Calculated properties

GW (G0W0@PBE) run on ReO3-type ScF3 finished: computed lowest direct band-gap energy E_dir = 11.45 eV
PBEsol run on monoclinic Li2ZnGeO4 (C2/m) finished: computed lowest direct band-gap energy E_dir = 2.890 eV
PBE run on Ba3HfTi2O9 (P4mm), -2.4% biaxial strain in the (001) plane finished: computed lowest direct band-gap energy E_dir = 2.338 eV
PBE run on rhombohedral BaTiO3 (R3m), -0.8% uniaxial strain along [0001] finished: computed lowest direct band-gap energy E_dir = 3.039 eV [lab value: unstrained BaTiO3 (tetragonal, P4mm): smallest direct gap = 3.05 eV (single crystal, 298 K, from k^2 extrapolation, optical absorption edge)]
PBE run on tetragonal GeSiS4 (I-4), +2% equibiaxial strain in (001), other strain components zero finished: computed lowest direct band-gap energy E_dir = 2.610 eV
PBE run on tetragonal ZrTiO4 (I-4m2), +2% equibiaxial strain in (001), other strain components zero finished: computed lowest direct band-gap energy E_dir = 2.426 eV [lab value: unstrained ZrTiO4 (alloy, Pbcn): band gap = 3.65 eV (diffuse reflectance at room temperature)]
rev-vdW-DF2 run on rhombohedral CdTiO3 finished: computed lowest direct band-gap energy E_dir = 3.126 eV [lab value: CdTiO3 (R-3): band gap = 3.98 eV (film, 125.07 nm, UV-Vis transmission)]
HSE06@PBE run on monoclinic SiGe (Cm), [100] axis strained uniaxially by +1.5% (remark: doubtful: the step to a band edge, which was taken from another method's bands, may not hold here) finished: computed lowest direct band-gap energy E_dir = 0.875 eV
HSE06@PBE run on ferroelectric LiNbO3 (R3c), -1.5% uniaxial strain along [11-20] finished: computed lowest direct band-gap energy E_dir = 5.449 eV [lab value: unstrained LiNbO3 (R3c): smallest direct gap = 3.8 eV (single crystal, optical absorption)]
PBEsol run on Ga6P5As (P-4m2), +0.5% uniaxial strain along [100] finished: computed lowest direct band-gap energy E_dir = 1.357 eV
HSE06 run on InScSTe2, sheet, -2% biaxial strain in its plane finished: computed lowest direct band-gap energy E_dir = 1.723 eV
PBEsol run on tetragonal LaAlO3 (I4/mcm), [001] axis strained uniaxially by +1% finished: computed lowest direct band-gap energy E_dir = 3.469 eV [lab value: unstrained LaAlO3 (perovskite, R-3c): band gap = 5.6 eV]